First-principles data

Q: What does r²SCAN+D3 give for zinc-blende GaN (space group #216)?
A: The lattice constant a is 4.485 angstrom.
In the lab, it shows a = 4.5 Å (cubic).

Task: estimate the GGA-PBEsol result for Ba3ZnSb2O9 (space group #194).
Answer: high-frequency dielectric constant 4.43

Q: What does HLE17 give for Pb2V2O5(SeO3)2 (space group #2) (geometry: r2SCAN)?
A: The calculated lowest direct bandgap is 2.49 eV.

Q: What does B3LYP give for 1T-SnS2 (r2SCAN+rVV10 optimized structure) (remark: it relaxed far from the starting structure)?
A: The calculated band gap Eg is 2.66 eV.
In the lab, SnS2 (P-3m1) shows a band gap of 2.28 eV (single crystal, 300 K, indirect, XPS and IPES).

Q: What does HSE06+D3 give for K2Hg3Sn2S8 (space group #41)?
A: The calculated band gap Eg is 2.15 eV.
In the lab, it shows an optical gap of 2.4 eV (at an unstated temperature).

Q: What does revPBE give for AsSeI (space group #14) (remark: it relaxed far from the starting structure)?
A: The volume per atom is 61.5 Å³/atom.
Experiment gives it a volume of 30.09 Å³/atom (diffraction).

Task: estimate the BEEF-vdW, with its ensemble's spread result for rock-salt AgBr.
Answer: formation enthalpy -0.39 eV per atom
When it is measured, the formation enthalpy is -100.37 kJ/mol (298 K).

Task: estimate the HSE06+D3 result for Na2In2GeS6 (space group Cc).
Answer: lattice constant a 12.124 angstrom, unit cell dimension b 7.581 angstrom, cell parameter along the c axis 12.157 angstrom and lattice angle β 109.47 degrees
As measured, it has a = 12.165, b = 7.821, c = 12.236 Å (single crystal, 293 K, single-crystal X-ray diffraction, on the paper's own axes).